First-principles data

r2SCAN meta-GGA run on stannite-type copper zinc tin sulfide, under uniaxial strain of +1.5% in the [100] direction finished: lattice constant c = 10.80 Å, density = 4.588 g/cm³, mean distance to the nearest neighbour = 2.322 Å, shortest distance from Zn to its first shell of neighbours = 2.351 Å, longest distance from Zn to its first shell of neighbours = 2.351 Å, mean transverse strain = -0.580 % [experiment: unstrained Cu2ZnSnS4 (I-42m): a = 5.433, c = 10.837 Å (powder X-ray diffraction); unstrained Cu2ZnSnS4 (kesterite, I-42m): density 4.54 g/cm³ (powder, measured density, not X-ray, direct density measurement)]
HSE06 hybrid DFT run on aluminum monoxycarbide (Al₂CO) (space group R-3m, #166), +1% isotropic strain within the (11-20) plane finished: lattice constant c = 29.51 Å, density = 3.401 g/cm³, mean distance to the nearest neighbour = 1.958 Å, shortest distance from C to its first shell of neighbours = 1.934 Å, longest distance from C to its first shell of neighbours = 2.224 Å, strain normal to the (11-20) plane = -0.511 % [experiment: unstrained Al2CO (wurtzite type, P63mc): density 3.09 g/cm³ (X-ray density, x-ray diffraction)]
r2SCAN meta-GGA run on anticotunnite lithium sulphide, -1.5% isotropic strain within the (100) plane (remark: doubtful: two programs disagree under PBEsol) finished: lattice constant c = 7.115 Å
r2SCAN meta-GGA run on ordered Mg₀.₂Zn₀.₈O (space group I4/mmm, #139), +1.5% isotropic strain within the (100) plane finished: lattice constant c = 21.64 Å, density = 6.157 g/cm³, mean distance to the nearest neighbour = 2.134 Å, shortest distance from O to its first shell of neighbours = 2.130 Å, longest distance from O to its first shell of neighbours = 2.192 Å, strain normal to the (100) plane = -1.108 %
HSE06 hybrid DFT run on BaScSiF (space group P4/nmm), -0.75% biaxial strain in the (100) plane finished: lattice constant c = 9.303 Å, density = 3.819 g/cm³, mean distance to the nearest neighbour = 2.684 Å, shortest distance from Ba to its first shell of neighbours = 2.673 Å, longest distance from Ba to its first shell of neighbours = 2.692 Å, strain normal to the (100) plane = 0.416 %
r2SCAN meta-GGA run on Ir₂CuZn (space group P4mm, #99), under uniaxial strain of -0.75% in the [100] direction finished: lattice constant c = 7.312 Å, density = 15.89 g/cm³, mean distance to the nearest neighbour = 2.621 Å, shortest distance from Cu to its first shell of neighbours = 2.590 Å, longest distance from Cu to its first shell of neighbours = 2.718 Å, mean transverse strain = 0.314 %
r2SCAN meta-GGA run on Ni3Sn (space group P63/mmc), +2.4% uniaxial strain along [1-100] finished: lattice constant c = 4.182 Å, density = 9.666 g/cm³, mean distance to the nearest neighbour = 2.534 Å, shortest distance from Sn to its first shell of neighbours = 2.605 Å, longest distance from Sn to its first shell of neighbours = 2.668 Å, mean transverse strain = -0.670 % [experiment: unstrained Ni3Sn (Mg3Cd type (D0_19), low-temperature form, P63/mmc): a = 5.309, c = 4.255 Å (Sn-rich limit of homogeneity range)]
r2SCAN meta-GGA run on Sn₄S₅ (space group I4/m, #87), +1.2% isotropic strain within the (110) plane finished: lattice constant c = 5.654 Å, density = 4.717 g/cm³, mean distance to the nearest neighbour = 2.680 Å, shortest distance from Sn to its first shell of neighbours = 2.664 Å, longest distance from Sn to its first shell of neighbours = 2.925 Å, strain normal to the (110) plane = -0.996 %
r2SCAN meta-GGA run on BaPd₂Ga (space group R-3m, #166) (remark: doubtful: two programs disagree under PBEsol) finished: lattice constant c = 16.77 Å
r²SCAN+D3(BJ) run on Au₂InGaTe₄ (space group P1, #1) (remark: doubtful: two programs disagree under rVV10) finished: lattice constant c = 8.400 Å
r2SCAN meta-GGA run on Sc2LaCu (space group P4mm) (remark: doubtful: two programs disagree under PBEsol) finished: lattice constant c = 8.370 Å
HSE06 hybrid DFT run on RbBrF6 (space group R-3m), +1.5% biaxial strain in the (10-10) plane finished: lattice constant c = 7.924 Å, density = 3.231 g/cm³, mean distance to the nearest neighbour = 2.005 Å, shortest distance from F to its first shell of neighbours = 1.861 Å, longest distance from F to its first shell of neighbours = 1.862 Å, strain normal to the (10-10) plane = -0.948 %
r2SCAN meta-GGA run on InCrO₂ (space group R-3m, #166), +1% isotropic strain within the (11-20) plane finished: lattice constant c = 19.69 Å, density = 6.425 g/cm³, mean distance to the nearest neighbour = 2.071 Å, shortest distance from In to its first shell of neighbours = 2.276 Å, longest distance from In to its first shell of neighbours = 2.276 Å, strain normal to the (11-20) plane = -0.542 %
r2SCAN meta-GGA run on tetragonal PTO (space group P4mm, #99) (remark: doubtful: two programs disagree under PBEsol) finished: lattice constant c = 4.358 Å [experiment: a = 3.904, c = 4.151 Å (tetragonal)]
r2SCAN meta-GGA run on vanadium aluminum carbide MAX phase (space group P6₃/mmc, #194), -0.5% isotropic strain within the (11-20) plane finished: lattice constant c = 13.05 Å, density = 4.981 g/cm³, mean distance to the nearest neighbour = 2.180 Å, shortest distance from Al to its first shell of neighbours = 2.713 Å, longest distance from Al to its first shell of neighbours = 2.894 Å, strain normal to the (11-20) plane = 0.281 % [experiment: unstrained V2AlC (211 MAX phase, P63/mmc): density 4.8 g/cm³; unstrained V2AlC (P63/mmc): a = 2.916, c = 13.13 Å]
r2SCAN meta-GGA run on InGa₅Sb₆ (space group P3m1, #156), -2% isotropic strain within the (10-10) plane finished: lattice constant c = 21.24 Å, density = 5.688 g/cm³, mean distance to the nearest neighbour = 2.641 Å, shortest distance from In to its first shell of neighbours = 2.740 Å, longest distance from In to its first shell of neighbours = 2.786 Å, strain normal to the (10-10) plane = 1.312 %